First-principles data

[LDA] NiBiIn4 in P4/mmm, No. 123: electronic DOS in a window of about ±0.2 eV centered on the Fermi energy = 0.411 states/eV per atom, Voigt–Reuss–Hill shear modulus = 14.53 GPa, Hill-averaged Young's modulus = 40.59 GPa, elastic modulus C11 = 97.11 GPa, elastic modulus C12 = 41.71 GPa, elastic modulus C13 = 49.49 GPa
[LDA] LiGaSe2 in I-42d: calculated bandgap energy = 2.1 eV [expt.: band gap = 3.4 eV (powder, optical band gap)]
[r²SCAN] SrRu2GaAs in I4mm, No. 107: a-axis lattice constant = 4.334 angstrom, lattice parameter c = 10.30 angstrom, ρ = 7.454 g cm⁻³, ⟨dNN⟩ = 2.607 angstrom, mean Ga–neighbor distance (4 nearest neighbors) = 2.454 angstrom
[SOGGA] ScV3O6 in R3, No. 146: net magnetization = 0.6 μB per atom
[MS-PBEl] Sr2AgMg in Amm2: enthalpy of formation = -0.2 eV/atom
[LDA] Nb2O5 in P21/m: calculated bandgap energy = 2.5 eV [expt.: Nb2O5 (amorphous): band gap = 3.4 eV]
[PBEsol] Li7TaO6 in R3, No. 146, +2.4% biaxial strain in the (0001) plane, other dimensions held: calculated direct band gap = 4.607 eV
[PBEsol] LaCoNiAs2 in I-4m2, No. 119, -3% uniaxial strain along [001]: electronic DOS in a window of about ±0.2 eV centered on the Fermi energy = 0.849 states/eV per atom, spin polarization near the Fermi level = -38.18 %, highest spin magnetic moment among all atomic sites = 0.409 μ_B, strain energy per atom = 3.603 meV per atom, σ (uniaxial, tension positive) = -2.637 GPa
[rVV10] InAlTe2 in Cm, No. 8: K0 = 21 GPa
[SOGGA] Cs3NaSe in Pm-3m, No. 221: polycrystalline Poisson's ratio ν (Hill average) = 0.282, isotropic aggregate VP = 2.255 km/s, transverse elastic wave velocity in the polycrystal = 1.243 km/s, θD from elastic constants = 101.7 K
[PBEsol] Cs4Au2PBi in Amm2, No. 38: transverse elastic wave velocity in the polycrystal = 0.874 km/s, θD from elastic constants = 87.15 K
[PBEsol] AlGaN2 in P4/nmm, No. 129, 2 + 2 superlattice: volume = 9 Å^3/atom